First-principles data

1. cubic SrTiO3 [Pm-3m], at 8 GPa: r2SCAN meta-GGA lowest optical phonon at the zone centre (negative if imaginary) 134.5 cm⁻¹
2. HfO$_2$ [Pa$\bar{3}$]: HSE06 hybrid DFT calculated band gap 5.44 eV; vs lab value: HfO2 (phase not stated): band gap 5.6 eV
3. HfO$_6$RuSr$_2$ [C2/m]: r2SCAN meta-GGA density of states within about 0.2 eV of the Fermi level 0.278 states/eV per atom, spin polarisation near the Fermi level -100 %, largest spin moment on one atom 1.451 μB
4. ordered Y$_2$Al$_{0.5}$Ga$_{0.5}$N$_3$ [Cm], fixed In$_4$AlGaN$_6$ cell: LAK calculated smallest direct gap 2.882 eV
5. Cu$_3$In$_5$ [Pm], -1.5% biaxial strain parallel to (001), zero out-of-plane strain: DFT (PBEsol) density of states within about 0.2 eV of the Fermi level 0.338 states/eV per atom, energy relative to the unstrained cell 4.770 meV/atom, mean in-plane stress, positive in tension -2.458 GPa
6. RuCoPd2Si8 [P2/m]: r2SCAN meta-GGA density of states within about 0.4 eV of the Fermi level 0.248 states/eV per atom
7. FeNi$_2$Pt [Pmma], uniaxial strain ε = -1.2% along [100]: DFT (PBEsol) density of states within about 0.2 eV of the Fermi level 0.805 states/eV per atom, spin polarisation near the Fermi level -57.06 %, largest spin moment on one atom 2.952 μB, energy relative to the unstrained cell 1.625 meV/atom, uniaxial stress, positive in tension -3.697 GPa
8. Bi-IV, under biaxial strain of +1% in the (001) plane: DFT (PBE) longest distance from Bi to its first shell of neighbours 3.841 Å, strain normal to the (001) plane -0.664 %
9. N$_2$TaTi [Imm2]: r2SCAN meta-GGA formation energy -1.44 eV per atom
10. rock salt CNb, under biaxial strain of +2.4% in the (001) plane: DFT (PBEsol) volume 11.4 Å³ per atom; vs lab value: unstrained CNb (Fm-3m): volume 11.16 Å³/atom (diffraction)
11. rutile GeO$_2$ [P4$_2$/mnm], at 12 GPa: DFT-LDA mean electronic relative permittivity 4.215, long-wavelength refractive index (mean over directions) 2.053, birefringence (extraordinary less ordinary index) 0.080; vs lab value: GeO2 (P42/mnm) at ambient pressure: electronic permittivity 4.1 (in the basal plane); GeO2 (crystalline, 6-coordinated Ge, P42/mnm) at ambient pressure: refractive index 2.016 (at 589 nm, mean over crystal directions if anisotropic); GeO2 (hexagonal, P3121) at ambient pressure: size of the birefringence 0.04
12. As$_4$InSc$_2$Y [I4/mmm]: r2SCAN meta-GGA (remark: without LO-TO splitting) highest zone-center phonon 231 cm⁻¹